- GaAl2N3 (P-3m1), +2.4% biaxial strain in the (0001) plane: PBE average volume per atom 9.3 Å³/atom
- BaSn2PAs (P4mm), 6 GPa: PBEsol average volume per atom 29.0 Å³/atom
- CdSbSnBr (Pmmn): SevenNet-l3i5 (machine-learned potential) average volume per atom 29.9 Å³/atom
- Ni6Si2Ge (P-6), 15 GPa: r2SCAN average volume per atom 10.3 Å³/atom
- K2CdSe2O6 (R-3m): PBE average volume per atom 17.1 Å³/atom [observed: volume 16.14 Å³/atom (298 K, diffraction)]
- Au2In (P63/mmc), 5 GPa: PBE average volume per atom 18.8 Å³/atom
- GST124 (R-3m): SevenNet-l3i5 (machine-learned potential) average volume per atom 30.6 Å³/atom
- LaNi2BiSi (I4mm): PBEsol average volume per atom 18.7 Å³/atom
- MnFeTe2 (P-3m1), ε_[0001] = -0.5%, uniaxial: CHGNet 0.3.0 (machine-learned potential) average volume per atom 19.7 Å³/atom
- NaBaZrTaO6 (F-43m): SevenNet-l3i5 (machine-learned potential) average volume per atom 14.1 Å³/atom
- ordered In0.5Ga0.5Se0.5Te0.5 (Ima2): MACE-MPA-0 (machine-learned potential) average volume per atom 29.5 Å³/atom
- B4N3Sb (P-6m2): rev-vdW-DF2 average volume per atom 12.7 Å³/atom
- Ta3CN2 (C2/m), ε_[100] = -0.5%, uniaxial: PET-OMAD-S (machine-learned potential) average volume per atom 10.7 Å³/atom
- ordered In0.25Ga0.25Al0.5P (P-4m2): GFN1-xTB (tight binding) average volume per atom 22.7 Å³/atom
- ordered Ba0.5Sr0.5ZrO3 (Pmm2), ε_[001] = +1.5%, uniaxial: PBEsol average volume per atom 14.5 Å³/atom
- InGaO3 (R3c), +1.5% (0001) biaxial strain: AM05 average volume per atom 11.4 Å³/atom [observed: unstrained InGaO3 (P63/mmc): volume 11.42 Å³/atom (diffraction)]
- PtV2P2Br2 (C2/m), +1% uniaxial strain along [100]: SevenNet-l3i5 (machine-learned potential) average volume per atom 19.6 Å³/atom
- Ta2NbAl9 (Fmmm), ε_[001] = +1.6%, uniaxial: PBEsol average volume per atom 16.0 Å³/atom
- alumina (R3m), ε_[0001] = +2.4%, uniaxial: PBE+D3 (remark: doubtful) average volume per atom 9.3 Å³/atom [observed: unstrained Al2O3 (R-3c): volume 8.47 Å³/atom (300 K, diffraction)]
- AuIn4 (Ccce): r2SCAN average volume per atom 24.9 Å³/atom
- CdZnTe2 (P-3m1): r2SCAN+rVV10 average volume per atom 30.9 Å³/atom
- Zn3S2Se (C222): PBE+D3(BJ) average volume per atom 18.4 Å³/atom
- PtNi4Zn5 (C2/m), ε_[100] = -3%, uniaxial: PBEsol average volume per atom 12.0 Å³/atom
- YScAl2N4 (Pmm2): PET-OMAD-S (machine-learned potential) average volume per atom 10.6 Å³/atom